Calculated properties

Formula & Symmetry & Case & Method & Remark & Result & measured \\
\hline
Ga2PSb & P3m1 & -1% equibiaxial strain in (0001) & GGA-PBE & - & strain normal to the (0001) plane 0.361 % & - \\
Ni2PdIn3 & Cmmm & at a pressure of 6 GPa & r²SCAN & - & longest distance from Pd to its first shell of neighbours 2.709 Å; change in volume -4.552 % & - \\
Rb2SiF6 & Fm-3m & constrained to the K2SiF6 lattice & PBEsol+D3 & doubtful & hole mass (harmonic mean over directions) 5.774 m_e & - \\
PdTaNbSe6 & - & isolated sheet, +1.2% in-plane biaxial strain & GGA-PBE & - & work function 5.28 eV & - \\
ReMoO6 & P4/mmm & - & r²SCAN & - & density of states within about 0.2 eV of the Fermi level 0.156 states/eV per atom & - \\
PbZrO3 & Amm2 & +1.6% equibiaxial strain in (010) & r²SCAN & - & volume 15.0 Å³ per atom & unstrained PbZrO3 (Amm2): volume 14.36 Å³/atom (diffraction) \\
Co3PdB2 & Fmm2 & +3% uniaxial strain along [001] & GGA-PBEsol & - & density of states within about 0.2 eV of the Fermi level 1.196 states/eV per atom; spin polarisation near the Fermi level -54.92 %; largest spin moment on one atom 0.977 μB; energy relative to the unstrained cell 5.700 meV/atom; uniaxial stress, positive in tension 6.211 GPa & - \\
1T'-TaTe2 & C2/m & - & r²SCAN & doubtful: it includes the strain energy of another functional's geometry & formation energy -0.41 eV per atom & - \\
Al8As7P & Pmm2 & - & PET-OMat-S (machine-learned potential) & - & elastic Debye temperature 396.7 K & - \\
TlI & Cmcm & - & r2SCAN+rVV10 & - & formation energy -0.92 eV per atom & formation enthalpy -0.6416 eV/atom (298 K) \\
CuMnO2 & P-1 & - & vdW-DF-cx & - & theoretical band gap 0.50 eV & - \\
Ni2H & R-3m & without spin polarization & r²SCAN & doubtful: it includes the strain energy of another functional's geometry & energy relative to the ferromagnetic start 12.41 meV per Ni atom & - \\
Sn5CdO6 & Pm & on the lattice of Sn5ZnO6 & rSCAN & - & density of states within about 0.4 eV of the Fermi level 0.082 states/eV per atom & - \\
GeSiN2O & Cc & +3% biaxial strain in the (010) plane & GGA-PBEsol & - & volume 13.5 Å³ per atom & - \\
CsCaH3 & Pm-3m & +2% biaxial strain in the (111) plane & DFT-LDA & - & lattice constant a 4.514 Å; density 3.179 g/cm³; mean distance to the nearest neighbour 2.438 Å; shortest distance from H to its first shell of neighbours 2.257 Å; longest distance from H to its first shell of neighbours 2.257 Å; strain normal to the (111) plane -0.966 % & unstrained CsCaH3 (Pm-3m): a = 4.617 Å (powder diffraction) \\
3C-SiC & - & -3% equibiaxial strain in (110) & GGA-PBEsol & - & volume 9.8 Å³ per atom & unstrained SiC (F-43m): volume 10.35 Å³/atom (diffraction) \\
Ta3NbC4 & Cmmm & -2% uniaxial strain along [010] & GGA-PBE & - & volume 11.1 Å³ per atom & - \\
Sn6GeSi3 & Cm & - & SevenNet-0 (machine-learned potential) & - & elastic Debye temperature 191.3 K & - \\
InGa4YN6 & P3m1 & - & MACE-MPA-0 (machine-learned potential) & - & volume 13.5 Å³ per atom & - \\
CdZn5S6 & P3m1 & - & MACE-MPA-0+D3(BJ) (machine-learned potential) & - & formation energy -0.82 eV per atom & - \\
Zn2STe & R3m & -1.6% equibiaxial strain in (0001) & HSE06@PBE & - & theoretical smallest direct gap 1.089 eV & - \\
Cs5Sr2As3 & I4/mmm & -0.75% equibiaxial strain in (100) & GGA-PBE & - & volume 43.0 Å³ per atom & - \\
Si6C5Ge & Cm & -4.5% equibiaxial strain in (010), other strain components zero & GGA-PBEsol & doubtful & energy relative to the unstrained cell 79.25 meV/atom & - \\
TaZrN2 & P-6 & - & PET-OMAD-S (machine-learned potential) & - & bulk modulus 257 GPa & - \\
Zr2NO & R-3m & - & GGA-PBE & - & density of states within about 0.2 eV of the Fermi level 0.387 states/eV per atom; mean Fermi velocity 7.109 10⁵ m/s & - \\
Ca2TiSnO6 & Pmm2 & - & GGA-PBE & - & formation energy -2.58 eV per atom & - \\
beta-Sn3N4 & - & - & GGA-PBE & - & lowest optical phonon at the zone centre (negative if imaginary) 54.82 cm⁻¹ & - \\
SrCdF4 & P4/mmm & constrained to the SrPbF4 lattice & HSE06@PBE & - & theoretical smallest direct gap 5.803 eV & - \\
MnCoB2 & Pmn2_1 & uniaxial [100] strain of +0.5% & GGA-PBEsol & - & volume 7.8 Å³ per atom & - \\
O3-NaVO2 & - & +3% equibiaxial strain in (001) & PBE+U & not the ground state & magnetic moment 0.50 μB per atom & - \\
In3Ga3P4As2 & Cm & - & PBE+D3(BJ) & doubtful: it includes the strain energy of another functional's geometry & formation energy -0.26 eV per atom & - \\
BaYAs & I4/mmm & - & GGA-PBE & - & lattice constant a 4.458 Å; lattice constant c 17.58 Å; density 5.724 g/cm³; mean distance to the nearest neighbour 2.957 Å; shortest distance from As to its first shell of neighbours 2.860 Å; longest distance from As to its first shell of neighbours 3.479 Å & - \\